Simulation summary

At the PBE+D3(BJ) level, ordered CdS₀.₅Se₀.₅ (Pmc2₁) shows a volume per atom of 27.3 Å^3/atom. According to GGA-PBE, CoIr (R3̄m) ((0001) in-plane biaxial strain of -2.25%) (remark: not the ground state) has a volume per atom of 12.5 Å^3/atom. According to rev-vdW-DF2, Pt (Fm3̄m) has a volume per atom of 15.5 Å^3/atom. Experiment gives it a volume of 15.09 Å³/atom (diffraction). According to DFT-LDA, PbSiSb₂ (R3m) (at 2 gigapascals) has a volume per atom of 27.7 Å^3/atom.